Task: estimate the MACE-MPA-0 (machine-learned potential) result for rhombohedral Bi2LiAgO6 [R3, No. 146].
Answer: formation energy -1.03 eV/atom

Q: What does PBE+D3(BJ) give for elpasolite AlNaK2F6 (remark: doubtful)?
A: The hole mass (harmonic mean over directions) is 3.563 m_e.

Q: What does PBEsol give for hexagonal Nb5P6 [P6_3/mcm, No. 193] (ε_biax = +0.75% in the (0001) plane)?
A: The density of states within about 0.4 eV of the Fermi level is 0.454 states/eV per atom, the energy relative to the unstrained cell is 1.244 meV/atom and the mean in-plane stress, positive in tension is 1.761 GPa.

Task: estimate the r2SCAN result for double perovskite ReNaBa2O6.
Answer: formation energy -2.55 eV/atom

Q: What does PBE give for TaNb3C2N2 [C2/m] (+3% biaxial strain in the (100) plane)?
A: The lattice constant a is 10.22 Å, the lattice constant b is 3.235 Å, the lattice constant c is 5.627 Å, the density is 9.313 g/cm³, the mean distance to the nearest neighbour is 2.222 Å and the shortest distance from Nb to its first shell of neighbours is 2.207 Å.

Q: What does revPBE give for monoclinic RuAsS [P2_1/c, No. 14] (lattice parameters set to FeAsS values)?
A: The theoretical smallest direct gap is 1.456 eV.

Task: estimate the PBEsol result for orthorhombic GaAgSeS [I2_12_12_1, No. 24].
Answer: hole mass (harmonic mean over directions) 0.245 m_e

Task: estimate the PBE+U result for tetragonal Co2Na2K4O5 [P4_2/mnm, No. 136].
Answer: lattice constant a 6.432 Å and lattice constant c 12.12 Å

Q: What does PBE+U give for distorted inverse spinel VCuLiO4?
A: The formation energy is -1.96 eV/atom.

Task: estimate the PBE result for HfWV2O8 [Cmmm] (no spin).
Answer: volume 11.1 Å³/atom

Task: estimate the r2SCAN result for monoclinic ordered Sn0.5Si0.5O2 [Pc, No. 7].
Answer: electron effective mass 0.57 m_e

Task: estimate the LDA result for rhombohedral ordered Hg0.5Zn0.5Te [R3m, No. 160].
Answer: lowest optical phonon at the zone centre (negative if imaginary) 28.89 cm⁻¹

Task: estimate the PBEsol result for trigonal Al3P2As [P3m1, No. 156] (under +2.25% shear between [11-20] and [1-100]).
Answer: theoretical band gap 1.08 eV

Q: What does PBE give for orthorhombic Ga6Fe6Ho [Immm, No. 71]?
A: The volume is 14.2 Å³/atom.

Q: What does PBEsol give for hexagonal AuK5As2 [P6_3/mmc, No. 194] (ε_biax = -0.8% in the (10-10) plane) (remark: doubtful)?
A: The hole mass (harmonic mean over directions) is 2.343 m_e.

Task: estimate the PBEsol result for tetragonal Mn3Se2 [P4mm, No. 99].
Answer: magnetic moment 1.17 μB/atom

Task: estimate the rev-vdW-DF2 result for SnGe4STe4 [R3m] (+1% uniaxial strain along [11-20]).
Answer: lattice constant a 4.194 Å, lattice constant c 53.27 Å, density 5.807 g/cm³, mean distance to the nearest neighbour 2.820 Å, shortest distance from Te to its first shell of neighbours 2.838 Å and longest distance from Te to its first shell of neighbours 3.222 Å

Task: estimate the PBEsol result for orthorhombic Ag2Co3Ru [Pmmm, No. 47] (lattice parameters set to RuCo3Ni2 values).
Answer: mean distance to the nearest neighbour 2.315 Å and mean distance from the Ag site to its 12 nearest neighbours 2.531 Å

Q: What does PBEsol give for hexagonal Pd10YNa [P6/mmm, No. 191] (uniaxial strain ∥ [0001]: +1.6%)?
A: The volume is 17.3 Å³/atom.

Q: What does PET-MAD-S 1.6+D3(BJ) (machine-learned potential) give for cubic AlSb (ε_biax = +2% in the (111) plane)?
A: The energy relative to the unstrained cell is 8.404 meV/atom and the mean in-plane stress, positive in tension is 2.204 GPa.

Q: What does PBE+D3(BJ) give for Zr4SSe5Te2 [Pm]?
A: The mean distance from the Zr site to its 6 nearest neighbours is 2.739 Å.

Q: What does AM05 give for cubic Li2S (ε_biax = +2% in the (001) plane)?
A: The volume is 15.9 Å³/atom.
In the lab, unstrained Li2S (Fm-3m) shows a volume of 15.62 Å³/atom (diffraction).

Q: What does PBEsol give for alpha-ZrSi [Pnma] (+2.25% shear strain between [010] and [100])?
A: The density of states within about 0.2 eV of the Fermi level is 0.266 states/eV per atom, the energy relative to the unstrained cell is 4.154 meV/atom and the shear stress is 3.413 GPa.

Q: What does PBEsol give for monoclinic In6P4SbAs [Cm, No. 8]?
A: The formation energy is -0.16 eV/atom.

Task: estimate the HSE06@PBE result for MgZn2O3 [Cmc21] (Cmc21 order with 33% unlike pairs).
Answer: theoretical band gap 3.20 eV
As measured, MgZn2O3 (alloy, P63mc) has a band gap of 3.99 eV (film, optical transmission).

Q: What does PBE give for orthorhombic VTiSi2 [Pmmm, No. 47] (under +3.6% shear between [100] and [010])?
A: The density of states within about 0.2 eV of the Fermi level is 0.720 states/eV per atom, the mean Fermi velocity is 3.724 10⁵ m/s, the energy relative to the unstrained cell is 9.456 meV/atom and the shear stress is 6.160 GPa.

Task: estimate the PBE+U result for orthorhombic FeCd2AsO6 [Cmc2_1, No. 36].
Answer: lattice constant a 9.502 Å, lattice constant b 11.15 Å and lattice constant c 5.262 Å

Q: What does vdW-DF give for trigonal W3Ti2HfN6 [P3m1, No. 156] (ε_biax = +1% in the (0001) plane)?
A: The density of states within about 0.4 eV of the Fermi level is 0.395 states/eV per atom.

Q: What does HSEsol give for Ba2TiSnO6 [Fm-3m]?
A: The theoretical smallest direct gap is 4.310 eV.

Task: estimate the PBEsol result for monoclinic BiCu4LiO4 [C2, No. 5] (remark: doubtful).
Answer: static dielectric constant 13.8

Q: What does EAM (force field) give for monoclinic Pd5Co2Fe3 [C2/m, No. 12] (remark: without LO-TO splitting)?
A: The highest zone-center phonon is 251 cm-1.

Task: estimate the HSE06@PBE result for cubic La2MgS4 [Fd-3m, No. 227] (under 1.5 GPa).
Answer: theoretical smallest direct gap 2.600 eV